Computed values

Within r²SCAN, a neutral V_{Se} center (next to 2 Ge and 1 Pd) in a sheet of PdGeSe4 (36-atom cell) is found to have a thickness between the outermost atoms of 3.104 Å, a mean outward relaxation of the nearest neighbours around the defect of 0.202 Å and a greatest distance moved by any host atom of 0.385 Å.

A (100) film of Mg2Ru2Sn (about 10 Å thick (on the ordered crystal's own axes)) was studied in PBEsol+DMFT, where its largest screened d-shell local moment in the paramagnetic phase equals 0.548 μ_B, its largest instantaneous d-shell moment m_inst equals 1.514 μ_B and its effective mass enhancement equals 1.440.

Within AK13, LiBa3SrB3N6 [R-3m] (remark: doubtful) is found to have an electron effective mass of 1.00 m_0.

W4Cr5 [I4/mmm] was studied in r2SCAN+rVV10, where its mean atomic volume equals 13.4 A^3/atom.

orthorhombic CsMg2Hg2As3 [Pmmm] was studied in SG4, where its mean atomic volume equals 26.3 A^3/atom.

A neutral V_{Al} center (site 3 of 3) in tetragonal Co2Ni3Al5 [P4/mmm] (40-atom cell) was studied in GGA-PBEsol, where its mean outward relaxation of the nearest neighbours around the defect equals -0.054 Å and its greatest distance moved by any host atom equals 0.094 Å.

When MgSO4 (Pnma) is measured, the volume is 11.39 Å³/atom (300 K, diffraction). Within GGA-PBEsol, MgSO4 [I41/amd] is found to have a mean atomic volume of 10.3 A^3/atom.

A Zn_{Sn} center in trigonal Ca3PtGa3Sn2 [P31m] (1 in 6) was studied in GGA-PBEsol, where its substitution energy E_sub equals 0.72 eV.

Within r²SCAN, a neutral W_{i} center in rhombohedral Ta3WC3 [R3m] (28-atom cell) is found to have a density of electronic states g(E) within roughly 0.4 eV on either side of the Fermi level of 0.369 states/eV per atom.

Within optB88-vdW, the (11-20) surface of Ta2Nb2CN3 [P-3m1] (4.6 Å film) is found to have a WF of 4.45 eV.

Within r²SCAN, a Pb_{Ag} center (16-fold site) in rhombohedral Au7Ag6 [R-3m] (1 in 24) is found to have a cell parameter a of 5.490 Å, a unit-cell edge length c of 28.05 Å, a ⟨d_NN⟩ (dopant site, 16-fold coordination) of 3.298 Å and a per-atom volume change ΔV/V_0 of 1.034 %.

A neutral O_{i} center in orthorhombic Mg2Rh [Cmcm] (36-atom cell, Mg-rich) was studied in GGA-PBEsol, where its E_form equals -2.67 eV.